Compound & Symmetry & Functional & Atomic volume [Å^3/atom] & experimental value \\
\hline
Sr$_{2}$LaTa$_{3}$O$_{11}$ & Immm, no. 71 & HSE06 hybrid DFT & 14.3 & volume 13.71 Å³/atom (diffraction) \\
Ta$_{2}$Sb$_{4}$O$_{11}$ & P$\bar{1}$, no. 2 & r2SCAN meta-GGA & 14.8 & - \\
BaPd4P2 & P42/mnm & r2SCAN meta-GGA & 17.7 & - \\
Bi$_{24}$RuSb$_{7}$S$_{48}$ & P1, no. 1 & r2SCAN+rVV10 & 26.1 & - \\
La$_{4}$MgSi$_{3}$O$_{13}$ & P6$_{3}$, no. 173 & r2SCAN meta-GGA & 13.2 & - \\
Ni$_{3}$Sn & P6$_{3}$/mmc, no. 194 & r2SCAN meta-GGA & 12.5 & volume 12.89 Å³/atom (diffraction) \\
Tm$_{3}$ZnN & Pnma, no. 62 & r2SCAN meta-GGA & 19.8 & - \\
TbAuCd & P-62m & r2SCAN meta-GGA & 22.6 & - \\
LiGe$_{3}$AsTe$_{5}$ & Cm, no. 8 & optB86b-vdW & 26.4 & - \\
scheelite-type cerium(IV) germanate & - & HSE06 hybrid DFT & 11.9 & - \\
NaMnCl$_{4}$ & C2/c, no. 15 & r2SCAN+rVV10 & 23.4 & - \\
CuCd$_{2}$InSe$_{4}$ & Cm, no. 8 & r2SCAN+rVV10 & 26.2 & - \\
ZrV$_{2}$Se$_{4}$ & Cm, no. 8 & r2SCAN meta-GGA & 21.1 & - \\
KGaSb$_{4}$ & Pnma, no. 62 & r2SCAN meta-GGA & 33.5 & - \\
Ni8Al & I4/mmm & r2SCAN meta-GGA & 10.7 & - \\
orthorhombic copper zinc silicon sulfide & - & r2SCAN+rVV10 & 17.7 & volume 18.26 Å³/atom (296 K, diffraction) \\